Computed values

## AgCd2GaTe4 (I-42m)
HSE results
calculated energy band gap: 1.41 eV

## SrCoRuO3(O2) (P21/c)
r²SCAN+U results
bulk modulus K: 116 GPa

## BiO(PO₄) (P2₁2₁2₁)
Boltzmann equation in r²SCAN results
proportion of κL due to wave-like phonon tunnelling at room temperature (Boltzmann equation, r2SCAN): 5.09 %
κL,max/κL,min at room temperature (r2SCAN, BTE): 1.77
κ_lat along the lowest-conductivity axis (T = 300 K, BTE, r²SCAN): 2.75 W m-1 K-1
mean fractional phonon linewidth at room temperature from r²SCAN Boltzmann transport calculations: 1.80 %
r2SCAN direction-averaged lattice thermal conductivity κL at room temperature: 3.7 W m-1 K-1

## beta-SnB₄O₇
Boltzmann equation in r²SCAN results
proportion of κL due to wave-like phonon tunnelling at room temperature (Boltzmann equation, r2SCAN): 7.20 %
κL,max/κL,min at room temperature (r2SCAN, BTE): 2.01
κ_lat along the lowest-conductivity axis (T = 300 K, BTE, r²SCAN): 4.06 W m-1 K-1
mean fractional phonon linewidth at room temperature from r²SCAN Boltzmann transport calculations: 1.12 %
r2SCAN direction-averaged lattice thermal conductivity κL at room temperature: 6.74 W m-1 K-1

## BaGa₂SiSe₆ (P1)
HSE results
phonon thermal conductivity in the direction of highest conductivity at room temperature from HSE06 Boltzmann transport calculations: 0.63 W m-1 K-1

## marcasite-type RuAs₂, temperature: 300
HSE results
phonon thermal conductivity in the direction of highest conductivity at room temperature from HSE06 Boltzmann transport calculations: 48.54 W m-1 K-1
κL,avg (300 K, isotopically pure, BTE, HSE06): 46.41 W m-1 K-1
4ph share of the total scattering rate of heat-carrying phonons at room temperature (HSE06 phonon BTE): 4.5 %
HSE06 BTE mean free path Λ50 at 50% thermal conductivity accumulation at room temperature: 59.6 nm
BTE-calculated a-axis lattice thermal conductivity κL at room temperature at the HSE06 level: 38.59 W m-1 K-1
HSE06 phonon thermal conductivity in the b direction at room temperature from Boltzmann transport theory: 39.72 W m-1 K-1
expt.: thermal conductivity = 16 W/(m K) (polycrystal, 295 K, laser flash)

## InSbS3 (Pnma)
HSE06+D3 results
calculated Eg (direct): 2.16 eV
calculated density: 4.92 g/cm^3
energy relative to the most stable decomposition products: -12 meV per atom

## LaCuTeS (P2₁/c)
HSE results
HSE06 conduction-band complexity factor: 1.4
me* (HSE06, lightest direction): 0.21 mₑ
me* (HSE06, heaviest direction): 1.65 mₑ
min[E_CB2(k) − E_CB1(k)] for k near the CBM (HSE06): 1.23 eV
assured electron Fermi-surface complexity factor Nv*K* at the HSE06 level: 1.4
assured electron density-of-states effective mass (HSE06): 0.52 mₑ

## InGeSe (R-3m), carriers: electrons
HSE results
me* (HSE06, lightest direction): 0.08 mₑ
me* (HSE06, heaviest direction): 0.08 mₑ
assured electron density-of-states effective mass (HSE06): 0.08 mₑ
HSE06 conduction-band complexity factor: 0.9
assured electron Fermi-surface complexity factor Nv*K* at the HSE06 level: 0.9
min[E_CB2(k) − E_CB1(k)] for k near the CBM (HSE06): 0.87 eV

## ScCoNiSi₃ (118) surface (I4/mmm), no spin
r²SCAN results
vacuum work function: 4.65 eV

## NaAlSe₂ (I4/mcm)
HSE results
calculated Eg (direct): 3.53 eV

## LiCa₄B₃N₆ (Im3̄m)
r²SCAN results
magnetization M: 0.00 Bohr magnetons per atom